DFT results

When CoNiSi4 (space group P4/mmm) is calculated with PBE, the lattice parameter a is 3.801 Å, the cell length c is 5.390 Å, the density is 4.904 g/cm^3, the mean distance to the closest neighbouring atom is 2.321 Å and the separation of the closest pair of atoms is 2.316 Å. We ran PW91 on the (100) surface plane of tetragonal PtNiSi (space group I-4m2) (9.7 Å thick) and found that its D(E) averaged from about 0.2 eV below to about 0.2 eV above EF is 0.426 states/eV per atom. When the (001) surface of rock-salt RbBr (space group Fm-3m) (13.6 Å film) is calculated with PBE, the E_vac − E_CBM is 1.65 eV. We ran PBEsol on a (001) film of TiRuGe (about 12 Å thick (on the ordered crystal's own axes), with Ta for the outermost Ti) and found that its E_vac − EF is 3.74 eV. We ran PW91 on the (001) surface of LiAlO2 (space group P41212) (7.8 Å film) and found that its calculated band gap is 3.80 eV. When Mn2V2O7 (space group C2/m) is calculated with r2SCAN (remark: doubtful: the k-points may have missed a band edge, or a crossing of bands), the calculated band gap is 0.50 eV. In the lab, Mn2V2O7 (C2/m) shows a band gap of 1.75 eV (beta, monoclinic thortveitite-like, powder, UV-vis diffuse reflectance). We ran PBE+D3(BJ) on Zn on the Ga site (Zn_Ga) (next to 1 Ga and 3 Te) in hexagonal ordered GaTe0.5Se0.5 (space group P63mc) (on 1 of 16 sublattice sites) and found that its lattice parameter a is 3.938 Å, its cell length c is 16.18 Å, its doped-site bond distance d_avg, averaged over the 4 nearest neighbours is 2.556 Å and its relative change in volume per atom is -1.392 %. When orthorhombic Cs2AgAuO2 (space group Fmmm) is calculated with PBEsol, the Voigt–Reuss–Hill shear modulus is 9.45 GPa, the modulus of elasticity (Hill average) is 25.22 GPa, the maximum phonon frequency at Γ (simulation cell) is 537.9 cm⁻¹, the mixing enthalpy with respect to I4/mmm CsAuO and I4/mmm CsAgO is -7.149 meV/atom, the polycrystalline Poisson's ratio ν (Hill average) is 0.335 and the vL (polycrystal) is 2.443 km s⁻¹. When the (001) surface of Co (space group Fm-3m) (8.8 Å film) is calculated with PBE, the D(E) averaged from about 0.2 eV below to about 0.2 eV above EF is 1.193 states/eV per atom, the spin polarisation of the electronic states near the Fermi level is -75.31 % and the largest single-site spin moment (m_max) is 1.840 μB. We ran PBE on a neutral vacant O site (Va_O) (next to 2 Ge and 1 Sn) in orthorhombic ordered Sn0.5Ge0.5O2 (space group Cmmm) (24-atom host supercell, chemical potentials taken from the elemental phases) and found that its defect formation enthalpy ΔHf is 3.46 eV. When Bi substituting for W in WMoO4 (space group P-6m2) (1 in 4) is calculated with PBEsol (remark: doubtful), the cell spin magnetic moment is 0.312 μB and the largest single-site spin moment (m_max) is 0.026 μB. When hexagonal MgMn6Sn3Ge3 (space group P-6m2) is calculated with WC, the calculated band gap is 0.00 eV. When the (100) surface of GeSiO4 (space group Cmmm) (6.1 Å film) is calculated with r2SCAN, the ionization potential is 8.61 eV. When the (100) surface plane of orthorhombic ordered Si0.5Sn0.5 (space group Imm2) (d_slab = 8.4 Å, hydrogen termination) is calculated with PBEsol, the distance between the slab's top and bottom atomic planes, not counting H is 6.516 Å and the minimum pair distance r_min (H atoms omitted) is 2.343 Å. We ran PBE+D3(BJ) on monoclinic In2AlGaO6 (space group Cm) (remark: doubtful) and found that its hole conductivity effective mass (directional harmonic mean) is 3.880 m_e. When a neutral Te vacancy (next to 1 Hg and 3 Mg) in MgHgTe2 (space group R3m) (28-atom cell, from the pure elements) is calculated with PET-OMat-S+D3(BJ) (machine-learned potential), the defect formation enthalpy ΔHf is 1.99 eV. When a two-dimensional (2D) nanosheet of molybdomenite (PbSeO3) (1L) is calculated with r²SCAN+rVV10 (remark: doubtful), the electron band mass is 1.32 m_e. We ran LDA on a neutral vacant Nb site (Va_Nb) in monoclinic TaNbC (space group P2/m) (24-atom host supercell, chemical potentials taken from the elemental phases) and found that its defect formation enthalpy ΔHf is 5.21 eV. We ran PBEsol on a neutral Hf vacancy in HfZrSe4 (space group I-4m2) (30-atom cell, from the pure elements) and found that its defect formation enthalpy ΔHf is 6.01 eV. We ran HSE06@PBE on As on the S site (As_S) in orthorhombic SiS2 (on 1 of 24 sublattice sites) (remark: doubtful) and found that its calculated max. energy gap near EF is 1.618 eV. We ran PBEsol on the (001) surface plane of tetragonal Zr2TaC3 (space group I4/mmm) (20.6 Å thick) and found that its mean distance to the closest neighbouring atom is 2.227 Å, its separation of the film's two opposite outermost atomic planes is 18.19 Å and its separation of the closest pair of atoms is 2.177 Å. We ran PBEsol on the (010) surface plane of orthorhombic PbSn3O8 (space group Cmmm) (3.4 Å thick) and found that its E_vac − EF is 6.35 eV. We ran r2SCAN on rock-salt RbF and found that its volume per atom is 22.4 A^3/atom. Experimentally, it has a volume of 22.43 Å³/atom (diffraction). When Si on the N site (Si_N) in rhombohedral Al2NP (space group R-3m) (on 1 of 7 sublattice sites) is calculated with PBEsol, the energy of substitution is 2.29 eV.